compound & space group & experiment & method & result \\
\hline
Rb2SiAs2F12 & R-3, No. 148 & - & HSE06 & computed least direct gap 7.75 eV \\
monoclinic SnCsCl3 & P21/c, No. 14 & optical gap = 3.33 eV (at room temperature, by UV-visible absorption spectroscopy, on a powder) & HSE06 & computed least direct gap 3.61 eV \\
Sr(OH)2 & P-3m1 & - & HSE06 & computed least direct gap 5.67 eV \\
Bi2PoSe2 & R-3m, No. 166 & - & HSE06 & computed least direct gap 0.83 eV \\
Li3Cd2InS4 (lithium cadmium indium sulfide) & P-3m1, No. 164 & - & HSE06 & computed least direct gap 2.06 eV; density 3.85 g/cm³; energy above competing phases 130 meV/atom \\
Li4FeAs2 (lithium iron arsenide) & Pma2, No. 28 & - & HSE06 & computed least direct gap 1.62 eV; density 3.57 g/cm³ \\
LiPaN2 (lithium protactinium nitride) & R-3m, No. 166 & - & HSE06 & computed least direct gap 3.02 eV \\
ordered In0.5Ga0.5S & P-1, No. 2 & - & r2SCAN+rVV10 & computed least direct gap 2.26 eV \\